Computed values

We ran GW (G0W0@PBE) on Al3GaN4 (P3m1) (-1.5% biaxial strain in the (0001) plane) and found that its computed smallest direct gap is 4.888 eV. When Al3GaN4 (alloy, P63mc) is measured, the band gap is 5.2 eV (film, doped, 295 K, photoluminescence).
When TiGe (F-43m) (on the lattice of PbGe) is calculated with DFT-PBE, the computed smallest direct gap is 0.459 eV.
When AlInN2 (R3m) is calculated with hybrid DFT (HSE06), the computed smallest direct gap is 1.939 eV. When Al0.5In0.5N (alloy, wurtzite, P63mc) is measured, the optical gap is 2.56 eV (film, sputtered on sapphire, degenerate n-type 10^20-10^21 cm-3, Burstein-Moss shifted).
When CoNi2Cu3Sn2 (Pm) (+3% uniaxial strain along [100]) is calculated with DFT (r2SCAN), the density of states within about 0.2 eV of the Fermi level is 0.572 states/eV per atom, the energy relative to the unstrained cell is 4.170 meV/atom and the uniaxial stress, positive in tension is 3.368 GPa.
We ran DFT-PBEsol on Hf2ZrPb3O9 (Cm) and found that its energy of formation is -2.56 eV/atom.
We ran DFT-PBE on Ti2SrBaO6 (Fm-3m) and found that its shear modulus (Hill average) is 107.6 GPa, its Young's modulus (Hill average) is 265.5 GPa, its elastic constant C11 is 294.8 GPa, its elastic constant C12 is 101.3 GPa and its elastic constant C44 is 115.6 GPa.
When Bi (P63/mmc) is calculated with DFT-PBE, the density of states within about 0.4 eV of the Fermi level is 0.646 states/eV per atom, the Drude plasma energy (mean over directions) is 8.971 eV, the Drude plasma energy (in the basal plane) is 9.140 eV, the Drude plasma energy (along c) is 8.624 eV, the resistivity times mean free path, ρλ (mean over directions) is 7.750 10⁻¹⁶ Ω m² and the resistivity times mean free path, ρλ (in the basal plane) is 7.457 10⁻¹⁶ Ω m².
We ran DFT-PBEsol on HfGeSi4N8 (Pm) and found that its computed band gap is 2.75 eV.
When ZnCd4Te5 (Imm2) (-4.5% biaxial strain in the (001) plane) is calculated with DFT-PBE, the lattice constant a is 4.403 Å, the lattice constant b is 22.06 Å, the lattice constant c is 6.889 Å, the density is 5.722 g/cm³, the mean distance to the nearest neighbour is 2.760 Å and the shortest distance from Cd to its first shell of neighbours is 2.821 Å.
We ran DFT (r2SCAN) on YNi2Ge2 (I4/mmm) and found that its lowest optical phonon at the zone centre (negative if imaginary) is 73.65 cm⁻¹.
We ran DFT (r2SCAN) on TiZrHf2O8 (P-42m) and found that its computed band gap is 3.77 eV.
When Al2GaP2As (Imm2) is calculated with DFT-PBE, the lattice constant a is 3.947 Å, the lattice constant b is 11.84 Å, the lattice constant c is 5.580 Å, the density is 3.318 g/cm³ and the mean distance to the nearest neighbour is 2.399 Å.
We ran DFT-PBE on InCu2ScO4 (P2/m) (+1% biaxial strain in the (001) plane) (remark: doubtful) and found that its hole mass (harmonic mean over directions) is 3.930 m_e.
We ran EAM (force field) on CuTi (R-3m) (remark: doubtful: it relaxed to a cell whose proportions differ from the given one's by over 8%) and found that its elastic constant C44 is 32.59 GPa.
We ran DFT (r2SCAN) on Ge (Ia-3) (+1.5% biaxial strain in the (110) plane) and found that its density of states within about 0.2 eV of the Fermi level is 0.132 states/eV per atom, its energy relative to the unstrained cell is 3.780 meV/atom and its mean in-plane stress, positive in tension is 2.124 GPa.
When HfSiC2 (R3m) (on the lattice of TiSiC2) is calculated with DFT-PBE (remark: doubtful), the mean electron mass is 0.47 m_e.